DFT results

Hf2PdSi2 (C2/m) / MACE-MPA-0 (machine-learned potential) / volume: 17 Å³ per atom
rock-salt NpP / PBEsol / volume: 21 Å³ per atom
spinel CdIn2O4 (Fd-3m), at 4 GPa / PBEsol / volume: 13 Å³ per atom; vs expt.: CdIn2O4 (Fd-3m) at ambient pressure: volume = 13.75 Å³/atom (diffraction)
Li2ThBi2 (P-3m1), external pressure of 1 GPa / SevenNet-0 (machine-learned potential) / volume: 28 Å³ per atom